Hf3TiO8 (Cmmm), on the lattice of Hf3ZrO8 / HSE06 hybrid DFT / calculated band-gap energy: 3.09 eV
AlCuMg$_2$Se$_4$ (I$\bar{4}$2m, No. 121) / DFT (PBEsol) / single-crystal elastic constant C13: 50.08 GPa / single-crystal elastic constant C33: 78.21 GPa / single-crystal elastic constant C44: 25.02 GPa / Poisson's ratio (Voigt–Reuss–Hill average): 0.349 / longitudinal sound speed in the polycrystalline material: 4.599 km s⁻¹ / v$_t$ (polycrystal): 2.214 km s⁻¹
Cu$_3$Ni$_4$Co (P2/m, No. 10), +2% equibiaxial strain in (001), other strain components zero / HSE06 hybrid DFT / density of states within about 0.2 eV of the Fermi energy: 0.280 states/eV per atom / spin polarization near E$_F$: -19.59 % / maximum local spin moment: 2.252 Bohr magnetons
GaW$_3$C$_2$ (P6$_3$/mmc, No. 194) / DFT-LDA / density of states within about 0.4 eV of the Fermi energy: 0.600 states/eV per atom
SnPtSe4 (C2/m) / CAM-B3LYP / calculated band-gap energy: 3.41 eV
Sn$_3$TiS$_4$Te$_4$ (C2, No. 5) / SCAN / density of states within about 0.4 eV of the Fermi energy: 0.354 states/eV per atom
YPO$_4$ (P6$_2$22, No. 180) / TASK (remark: doubtful) / hole conductivity effective mass (directional harmonic mean): 3.584 m₀
Pb$_4$Pd$_7$NiHf$_4$ (P$\bar{4}$3m, No. 215) / r2SCAN meta-GGA / density of states within about 0.4 eV of the Fermi energy: 0.411 states/eV per atom
Ta4AlSn (I422) / PET-OMAD-S (machine-learned potential) / K$_0$: 172 GPa
MgS (P6$_3$mc, No. 186) / DFT (PBEsol) / low-frequency dielectric constant: 6.7 [experiment: MgS (rock salt, Fm-3m): static permittivity 11]
In4Al2Sb3As3 (P-4m2), -1.2% biaxial strain in the (001) plane / HSE06 hybrid DFT / threshold energy for strong absorption (10 per micrometer): 2.028 eV / optical reflectivity at a wavelength of 589 nm: 35.64 % / RI at 589 nm: 3.878 / RI at 193 nm: 1.030 / imaginary refractive index (193 nm): 2.461
Co7Pt (Fm-3m), +2% biaxial strain in the (001) plane / PBEsol+SOC / density of states within about 0.2 eV of the Fermi energy: 1.173 states/eV per atom / maximum local spin moment: 1.766 Bohr magnetons / maximum absolute local orbital moment: 0.073 Bohr magnetons
SnIrTiLi (F$\bar{4}$3m, No. 216) / DFT (PBEsol) / electron effective mass: 0.88 m₀
ordered Sc$_2$Se$_{1.5}$Te$_{1.5}$ (R$\bar{3}$m, No. 166), (0001) biaxial strain, ε = +1.5% / rev-vdW-DF2 / electron effective mass: 0.59 m₀
Fe$_2$SrSe$_6$ (P$\bar{3}$1m, No. 162), at 1.5 GPa / DFT-LDA / calculated band-gap energy: 0.00 eV
Hf$_4$VS$_4$Se$_6$ (P3m1, No. 156) / DFT-LDA (remark: doubtful: it includes the strain energy of another functional's geometry) / formation enthalpy: -1.27 eV per atom
Cs2CdSe2 (Ibam) / DFT (PBEsol) / formation enthalpy: -1.02 eV per atom
HfSi$_6$C$_3$Ge$_4$ (R3m, No. 160) / PET-MAD-S 1.6 (machine-learned potential) (remark: without LO-TO splitting) / top zone-centre optical mode: 809 cm⁻¹
CuAgCo$_2$ (P4mm, No. 99) / DFT (PBEsol) (remark: without LO-TO splitting) / top zone-centre optical mode: 284 cm⁻¹
cubic perovskite NbBaO$_3$ / r2SCAN meta-GGA / cell volume per atom: 13.8 Å³ per atom [experiment: volume 13.18 Å³/atom (diffraction)]
Ag$_5$La (F$\bar{4}$3m, No. 216) / HSE06 hybrid DFT (remark: without LO-TO splitting) / top zone-centre optical mode: 217 cm⁻¹
Zr$_2$HfS$_3$Se$_3$ (R3, No. 146), uniaxially strained by -0.5% along [11$\bar{2}$0] / PET-MAD-S 1.6+D3(BJ) (machine-learned potential) / cell volume per atom: 23.8 Å³ per atom
Ba2CuAgSb2 (P-6m2), +1% uniaxial strain along [11-20] / DFT (PBEsol) / cell volume per atom: 29.5 Å³ per atom
BaTeSe$_2$ (P4mm, No. 99) / DFT (PBEsol) / unit-cell parameter a: 5.348 Å / cell parameter along the c axis: 4.244 Å / volumetric mass density: 5.784 g/cm^3 / mean NN distance: 2.922 Å
PbZrSr$_2$O$_6$ (P2$_1$/c, No. 14) / SevenNet-0 (machine-learned potential) / K$_0$: 125 GPa
Ba3LaAg4 (P4/mmm) / r2SCAN meta-GGA / density of states within about 0.2 eV of the Fermi energy: 0.928 states/eV per atom
RhCs$_3$H$_6$ (Fm$\bar{3}$m, No. 225) / PET-MAD-S 1.6 (machine-learned potential) / K$_0$: 24 GPa
Bi$_2$Lu$_2$Cs$_2$S (I4/mmm, No. 139), uniaxially strained by +2.4% along [100] / SCAN+rVV10 / density of states within about 0.2 eV of the Fermi energy: 0.249 states/eV per atom
C5H6O2 (P21/c), at 4.5 GPa / rVV10 (remark: without LO-TO splitting) / top zone-centre optical mode: 3183 cm⁻¹
LiTi (P4/nmm, No. 129) / PET-MAD-S 1.6 (machine-learned potential) / isotropic shear modulus μ (Hill approximation): 23.89 GPa / Young's modulus (Voigt–Reuss–Hill average): 57.43 GPa / single-crystal elastic constant C11: 97.74 GPa / single-crystal elastic constant C12: 2.10 GPa / single-crystal elastic constant C13: 19.92 GPa / single-crystal elastic constant C33: 33.79 GPa
AuNaTe$_2$ (C2/m, No. 12), (001) biaxial strain, ε = -1% / HSE06 hybrid DFT / calculated band-gap energy: 0.00 eV
Mg2Ge5ZnO8 (P4mm), at 1 GPa / HSE06 hybrid DFT / calculated band-gap energy: 1.32 eV